r2SCAN meta-GGA gives BaGaAlO4 in C2, No. 5 a volume per atom of 15.4 Å3/atom.
r²SCAN+rVV10 gives K4PuO4 in P-1 a mean Bader atomic volume of potassium of 27.6 Å3, a mean Bader atomic volume of plutonium of 15.6 Å3 and a mean Bader atomic volume of oxygen of 17.0 Å3.
r²SCAN+rVV10 predicts that RaLa2Br8 in C2/m has a formation enthalpy of -2.33 eV per atom.
GW (G0W0 from r²SCAN) predicts that MgZnO2 in P3m1, No. 156 has a calculated smallest valence-to-conduction band separation at the same k-point of 4.30 eV, a renormalisation factor Z at the valence-band maximum of 0.77, a spectral weight of the quasiparticle peak at the CBM of 0.84, a calculated fundamental gap including spin–orbit effects of 4.27 eV and a calculated smallest same-k valence-to-conduction gap with SOC of 4.27 eV. Experimentally, MgZnO2 (alloy, P63mc) has a band gap of 4.5 eV (film).
r2SCAN meta-GGA predicts that NbCoP2 in Pnma, No. 62 has an occupation n_4d per Nb atom of 4.4, a normalized first moment of the occupied Nb 4d projected density of states about E_F of -3.10 eV, an occupation n_3d per Co atom of 8.0, a normalized first moment of the occupied Co 3d projected density of states about E_F of -2.11 eV, an occupation n_3p per P atom of 3.5 and a normalized first moment of the occupied P 3p projected density of states about E_F of -4.37 eV.
r2SCAN meta-GGA predicts that Y2ScIrGa3Ge2 in Amm2 has a mean imaginary part of the interband dielectric function from 800 to 2500 nm of 12.
r2SCAN meta-GGA predicts that BaCa2Ag2In2 in R-3m, No. 166 has a mean Bader atomic volume of barium of 31.7 Å3, a mean Bader atomic volume of calcium of 18.0 Å3, a mean Bader atomic volume of silver of 33.6 Å3 and a mean Bader atomic volume of indium of 41.9 Å3.
r2SCAN meta-GGA predicts that SrIrInSn in R3m, No. 160 has a reflectivity for light of wavelength 450 nm of 39 %, a reflectivity for light of wavelength 550 nm of 54 %, a reflectivity for light of wavelength 633 nm of 54 % and a reflectivity for light of wavelength 650 nm of 54 %.
r2SCAN meta-GGA gives MgRuO4 in Pnc2 a free-carrier plasma frequency of 0.91 eV, a root-mean-square Fermi velocity of 1.29 ×10⁵ m/s, a product of resistivity and mean free path of 82.4 ×10⁻¹⁶ Ω m², a minimum plasma energy ħω_p of 0.78 eV, a Drude plasma energy (maximum over directions) of 1.03 eV and a best-axis ρλ of 72.7 ×10⁻¹⁶ Ω m².
r²SCAN+rVV10 gives C6H7ClO4S in P212121, No. 19 a splitting of the top two valence bands of 0.00 eV.
r2SCAN meta-GGA predicts that La4Y3 in Immm, No. 71 has a density ρ of 5.34 g/cm^3.
r2SCAN meta-GGA gives CePd2Sn4 in Cmcm, No. 63 a m(Ce) of 1.04 μ_B.